- U-Cu compound UCu5 (F-43m), neutral uranium monovacancy (V(U)), U-rich limit, 24-atom supercell: hybrid DFT (HSE06) (remark: doubtful: it includes the strain energy of another functional's geometry) defect formation energy -3.41 eV
- AtBaH (P4/nmm), (100) surface plane, thickness t = 7.1 Å: hybrid DFT (HSE06) conduction band minimum below the vacuum level 1.49 eV
- lanthanum bismuth oxide LaBiO4 (P21/c), hafnium dopant on a bismuth site (Hf(Bi)), substituted fraction x = 1/4: r2SCAN+D3(BJ)-ATM total spin moment m_s of the cell 1 Bohr magnetons, maximum atom-resolved spin moment 0.189 Bohr magnetons
- AlGa5MgN2P5 (P1), short dopant–dopant distance: TM calculated energy separation between the highest filled and lowest empty states 0.000 eV
- HfTa5Ir10 (P2/m): DFT (PBEsol) ΔH_f -0.61 eV per atom
- lutetium boride LuB12 (Fm-3m), (001) surface plane, thickness t = 11.1 Å: PET-OMat-S (machine-learned potential) γ_surf 3.43 J/m2
- S2Se4Sn2Ti (C2/m), free-standing 2D crystal, 1 ML: HSE06+D3 ionisation energy 6.20 eV
- Ir-Fe-Ni compound Ir3Fe2Ni2 (Cmcm): PET-OMat-S (machine-learned potential) bulk modulus 208 GPa
- MgYAlGe2 (P3m1), Li substituting for Mg, 25% Li: r2SCAN+SOC electronic DOS in a window of about ±0.4 eV centered on the Fermi energy 0.189 states/eV per atom
- cesium titanium telluride CsTiTe2 (C2/c), (001) surface plane, thickness t = 8.8 Å: DFT (PBEsol) conduction band minimum below the vacuum level 3.84 eV
- barium indium oxide BaIn2O4 (I41/amd), fluorine dopant on an oxygen site (F(O)), substituted fraction x = 1/16: mBEEF (remark: doubtful: it includes the strain energy of another functional's geometry) substitution energy -0.18 eV
- B4PAs2Sb (Cm), neutral P-on-Sb antisite, 48-atom cell, from the pure elements: DFT (PBEsol) defect formation energy -1.67 eV
- ε-InSe (P-6m2), free-standing 2D crystal, layer count 3: GLLB-SC effective mass of electrons 0.17 m₀
- strontium molybdenum fluoride SrMoF6 (Fm-3m): DFT (r2SCAN) electronic DOS in a window of about ±0.4 eV centered on the Fermi energy 0.519 states/eV per atom, degree of spin polarisation around E_F 100 %, maximum atom-resolved spin moment 1.301 Bohr magnetons
- LaNNi2Sb (Cmcm), (100) surface plane, thickness t = 5.6 Å: r2SCAN+rVV10 work function Φ 4.15 eV
- Ag3Te (Pm-3m), (311) surface, 7.7 Å film: MS-PBEl ionisation energy 5.09 eV
- barium palladium silicide BaPd6Si4 (P-6m2), indium dopant on a silicon site (In(Si)) (8-fold site), substituted fraction x = 1/12: BEEF-vdW substitution energy 0.44 eV
- rubidium cadmium fluoride Rb2CdF4 (I4/mmm), (001) surface plane, thickness t = 6.9 Å: hybrid DFT (HSE06) conduction band minimum below the vacuum level 1.14 eV
- N2PU2 (I4/mmm): rVV10 electronic DOS in a window of about ±0.4 eV centered on the Fermi energy 1.427 states/eV per atom, degree of spin polarisation around E_F 87.71 %, maximum atom-resolved spin moment 1.228 Bohr magnetons [observed: N2PU2 (P-3m1): ordered moment 1.7 μB (for U, 4 K, neutron diffraction)]
- Y2ScIn3Se6 (C2/m), (010) surface, 18.0 Å film: DFT-LDA ionisation energy 3.99 eV
- Ti-Pd-In compound TiPd2In (P63/mmc), (10-10) surface plane, thickness t = 3.8 Å: DFT (r2SCAN) mean nearest-neighbour (NN) spacing 2.672 angstrom, film thickness t from the outermost nuclear positions 2.586 angstrom, closest atom–atom distance 2.644 angstrom
- Li4SSe (P4/mmm), (101) surface plane, thickness t = 16.7 Å: vdW-DF2 (remark: doubtful: it includes the strain energy of another functional's geometry) γ_surf 0.36 J/m2
- Ta-W compound Ta2W (P-3m1): HISS calculated bandgap energy 0.00 eV
- nickel molybdenum oxide Ni2Mo3O8 (P63mc), niobium dopant on a molybdenum site (Nb(Mo)), substituted fraction x = 1/6: DFT (r2SCAN) (remark: doubtful: the cells may differ in a second way, such as a distortion that only some of them made, so their differences needn't come from the stated change) total spin moment m_s of the cell 9 Bohr magnetons
- copper vanadium sulfide Cu3VS4 (I-42m): hybrid DFT (HSE06) (remark: doubtful: the run may have ended in a false, metastable or unconverged electronic or spin state) calculated maximum bandgap in the neighbourhood of the Fermi energy 0.853 eV, calculated energy separation between the highest filled and lowest empty states 0.853 eV [observed: Cu3VS4 (P-43m): band gap 1.3 eV (infrared absorption edge)]
- Fe2Si (P-62m), Cu substituting for Fe (13-fold site), 1 in 18: DFT (PBEsol) substitution energy 0.58 eV
- UTl3 (Pm-3m), La substituting for U, 1 in 8: DFT (PBEsol) electronic DOS in a window of about ±0.4 eV centered on the Fermi energy 1.567 states/eV per atom, degree of spin polarisation around E_F 6.44 %, total spin moment m_s of the cell 3.175 Bohr magnetons, maximum atom-resolved spin moment 2.588 Bohr magnetons
- rhenium chromium oxide ReCr2O6 (P42/mnm): vdW-DF-C09 magnetic moment 0.78 μ_B/atom
- Nb-Co-Cu compound NbCo2Cu (Fm-3m), nickel dopant on a copper site (Ni(Cu)), substituted fraction x = 1/8: hybrid DFT (HSE06) substitution energy 0.35 eV
- indium gallium aluminum phosphide In2GaAl3P6 (P3m1), lead dopant on an indium site (Pb(In)) (site 1 of 2), substituted fraction x = 1/6: LAK (remark: doubtful) calculated maximum bandgap in the neighbourhood of the Fermi energy 0.679 eV
- Fe2GePY (I4mm), neutral iron antisite on the phosphorus site (Fe(P)), relative to the pure elements, supercell of 25 atoms: LAK (remark: doubtful: it includes the strain energy of another functional's geometry) defect formation energy 0.83 eV
- titanium nitride Ti4N5 (I4/m), tungsten dopant on a titanium site (W(Ti)), substituted fraction x = 1/16: r2SCAN+SOC electronic DOS in a window of about ±0.4 eV centered on the Fermi energy 0.258 states/eV per atom